Calculated properties

In₄NAs₃ (space group Cmmm, #65); DFT (LDA); atomic volume: 19.7 Å³/atom
YRu2P2 (space group I4/mmm); PET-OMat-S (machine-learned potential); atomic volume: 15.7 Å³/atom
CaCdZnS3 (space group P3m1), -2% biaxial strain in the (0001) plane; PET-OMat-S (machine-learned potential); atomic volume: 25.1 Å³/atom
VWSi4 (space group C2/m); DFT (PBEsol); atomic volume: 12.9 Å³/atom
hexagonal InN, (101̄0)-plane biaxial strain: -2.25%; DFT (LDA); atomic volume: 14.9 Å³/atom; vs expt.: unstrained InN (P63mc): volume = 15.39 Å³/atom (diffraction)
ordered In₀.₅Al₀.₅N (space group I4̄2d, #122), (001)-plane biaxial strain: +1.2%; DFT (PBEsol); atomic volume: 12.8 Å³/atom
VC (space group P-6m2), +2% biaxial strain in the (0001) plane; DFT (LDA); atomic volume: 9.1 Å³/atom; vs expt.: unstrained VC (Fm-3m): volume = 9.14 Å³/atom (diffraction)
Ti₂SiGeO₈ (space group Imm2, #44); DFT (r2SCAN); atomic volume: 9.5 Å³/atom
Cd₂Sc (space group I4₁/amd, #141); DFT (PBE); atomic volume: 22.1 Å³/atom
PbSi₂CGe₂ (space group P3m1, #156); r²SCAN+rVV10; atomic volume: 18.7 Å³/atom
C15 Cu₂Mg; DFT (r2SCAN); atomic volume: 14.0 Å³/atom; vs expt.: volume = 14.42 Å³/atom (diffraction)
Ti₂ZrBa₃O₉ (space group P4mm, #99), (001)-plane biaxial strain: -1.2%; rigid-ion Morse (force field) (remark: doubtful); atomic volume: 13.3 Å³/atom
Y2Sc3N5 (space group C2/m); PET-OMat-S (machine-learned potential); atomic volume: 12.9 Å³/atom
MoSeS (space group P3̄m1, #164); PET-MAD-S 1.6+D3(BJ) (machine-learned potential); atomic volume: 19.1 Å³/atom
Sc3RuC4 (space group Immm), -2% biaxial strain in the (001) plane; DFT (PBEsol); atomic volume: 10.9 Å³/atom; vs expt.: unstrained Sc3RuC4 (Immm): volume = 11.51 Å³/atom (293 K, diffraction)
CuPt-ordered In₀.₅Ga₀.₅P, (0001)-plane biaxial strain: -0.75%; MACE-MPA-0+D3(BJ) (machine-learned potential); atomic volume: 22.9 Å³/atom
Y₂La₄O₉ (space group C2/m, #12), (001)-plane biaxial strain: +0.8%; DFT (LDA); atomic volume: 15.0 Å³/atom
GeSi₂ (space group P3m1, #156), (112̄0)-plane biaxial strain: -2.4%; GFN1-xTB (tight binding); atomic volume: 22.1 Å³/atom
PdO₂ (space group I4₁/amd, #141); DFT (PBE); atomic volume: 12.9 Å³/atom
CdSnO₂ (space group P4mm, #99); DFT (LDA); atomic volume: 16.1 Å³/atom
ZnCd₃Se₃Te (space group P3m1, #156); Stillinger-Weber (force field); atomic volume: 27.9 Å³/atom
AuBr (space group I4₁/amd, #141), at p = 2 GPa; DFT (PBE); atomic volume: 28.2 Å³/atom; vs expt.: AuBr (I41/amd) at ambient pressure: volume = 27.85 Å³/atom (diffraction)
fcc Rh; DFT (LDA); atomic volume: 13.3 Å³/atom; vs expt.: volume = 13.75 Å³/atom (diffraction)
CrVH (space group Cm, #8), (001)-plane biaxial strain: +4.5%; PET-MAD-S 1.6 (machine-learned potential); atomic volume: 9.3 Å³/atom
SnSi₃C₂Ge₂ (space group P3m1, #156); DFT (PBE); atomic volume: 16.2 Å³/atom
Ga2AlP2As (space group P3m1), -3.6% biaxial strain in the (0001) plane; GFN1-xTB (tight binding); atomic volume: 21.2 Å³/atom
Ti₂ZrNbO₈ (space group I4̄m2, #119); SevenNet-0 (machine-learned potential); atomic volume: 12.4 Å³/atom
NiAgCo₆ (space group P6̄m2, #187); EAM (force field); atomic volume: 12.0 Å³/atom
NiZrSi₄ (space group R3̄m, #166); DFT (PBEsol); atomic volume: 15.4 Å³/atom
CdPb₃Se₂Te₂ (space group R3m, #160); DFT (PBEsol); atomic volume: 29.2 Å³/atom
NaLiMo2O4 (space group C2/m), -0.8% biaxial strain in the (100) plane; DFT (PBEsol); atomic volume: 9.7 Å³/atom
MoP (space group P6̄m2, #187); SevenNet-0 (machine-learned potential); atomic volume: 14.6 Å³/atom; vs expt.: volume = 14.35 Å³/atom (diffraction)